We ran HSE06 on BaMgAg2Si (I-4m2) (on the lattice of BaMgAg2Al) and found that its lowest Γ-point phonon frequency excluding acoustic modes (imaginary reported as negative) is 57.37 cm-1.
When Al2Ga3Sb2As3 (Cm) is calculated with PBEsol, the bulk modulus B is 62 GPa.
We ran OFR2 on tetragonal CoAlGe (P4/nmm, no. 129) (+2% biaxial strain in (110), no Poisson relaxation) and found that its density of states within about 0.2 eV of the Fermi energy is 0.372 states/eV per atom, its spin polarization near EF is 33.85 %, its largest atomic spin magnetic moment is 0.553 Bohr magnetons, its strain energy per atom is 10.11 meV/atom and its average in-plane stress (σxx + σyy)/2 (tensile > 0) is 6.210 GPa.
When HP-bismuth(III) oxide is calculated with PBEsol, the lowest Γ-point phonon frequency excluding acoustic modes (imaginary reported as negative) is 41.95 cm-1, the mean clamped-ion dielectric constant is 7.755, the static refractive index n(0) averaged over directions is 2.785 and the signed birefringence (nε − nω) is 0.013. In the lab, Bi2O3 (monoclinic, P21/c) shows a refractive index of 2.45 (at 589 nm, only one index listed).
When rhombohedral Li2MgZnH6 (R3, no. 146) is calculated with MACE-MPA-0 (machine-learned potential), the bulk modulus B is 43 GPa.
We ran r²SCAN on monoclinic Ag2ZnIn2Se4S (Cm, no. 8) and found that its hole effective mass mh* harmonically averaged over directions is 0.237 m0, its modulus of rigidity (Hill average) is 16.57 GPa, its isotropic Young's modulus in the Voigt–Reuss–Hill (VRH) scheme is 45.12 GPa, its VRH Poisson's ratio is 0.361 and its vL (polycrystal) is 3.744 km/s.
When tetragonal Ni2PdSi2 (P4/mbm, no. 127) is calculated with PBEsol, the density of states within about 0.2 eV of the Fermi energy is 0.158 states/eV per atom, the modulus of rigidity (Hill average) is 73.99 GPa, the isotropic Young's modulus in the Voigt–Reuss–Hill (VRH) scheme is 198.3 GPa, the elastic tensor component C11 is 330.7 GPa, the elastic tensor component C12 is 149.6 GPa and the elastic tensor component C13 is 161.5 GPa.
When rhombohedral Ga2Al2As3Bi (R3m, no. 160) is calculated with PBEsol (remark: doubtful), the lattice thermal conductivity parallel to c (300 K) is 3.967 W m-1 K-1.
When tetragonal CuTl3Sb2Te2 (P-4m2, no. 115) is calculated with PET-OMAD-S (machine-learned potential), the mean atomic volume is 33.7 Å3/atom.
When tetragonal SnTiGe2Te2 (P4mm, no. 99) (+2.4% [001] uniaxial strain, lateral dimensions fixed) is calculated with HSE06, the lowest Γ-point phonon frequency excluding acoustic modes (imaginary reported as negative) is 23.68 cm-1.
When monoclinic Mg2La2Li2Si3Ge (C2, no. 5) is calculated with HISS, the mean atomic volume is 20.7 Å3/atom.
When tetragonal LiSrSb (P4/nmm, no. 129) is calculated with PBEsol, the mean atomic volume is 27.0 Å3/atom. In the lab, LiSrSb (Pnma) shows a volume of 27.29 Å³/atom (diffraction).